DFT results

Al₃P₂As in Pmm2 by PBEsol => volume per atom 21.2 Å^3/atom
Ca6SiGeO2 in Imm2, at 2 GPa by HSE06 => volume per atom 20.3 Å^3/atom
KTlH₂Br₄ in I422 by MS1 => volume per atom 29.2 Å^3/atom
Pb₂CdSn₃Te₆ in C2/m by PET-MAD-S 1.6 (machine-learned potential) => volume per atom 32.7 Å^3/atom
CrSi2 in Fddd, +2% biaxial strain in the (001) plane by r2SCAN => volume per atom 11.8 Å^3/atom; vs measured: unstrained CrSi2 (P6422): volume 12.02 Å³/atom (diffraction)
InGa₃N₄ in Pmm2, 8 GPa by PET-OMat-S+D3(BJ) (machine-learned potential) => volume per atom 11.9 Å^3/atom
LaIrNi in Imma by r2SCAN => volume per atom 17.6 Å^3/atom
SnSi₃ in R3m, (0001) in-plane biaxial strain of -0.8% by r2SCAN => volume per atom 23.2 Å^3/atom
TiNbFe in Imma by r2SCAN => volume per atom 15.3 Å^3/atom
Cu3Au-type TiIr₃, 20 GPa by vdW-DF2 => volume per atom 14.6 Å^3/atom; vs measured: TiIr3 (Pm-3m) at ambient pressure: volume 14.36 Å³/atom (diffraction)
ThCr2Si2-type SrCo₂Si₂, (001) in-plane biaxial strain of -1% by SOGGA => volume per atom 15.6 Å^3/atom
In₄Se₃S in R3m by MACE-MPA-0+D3(BJ) (machine-learned potential) => volume per atom 29.4 Å^3/atom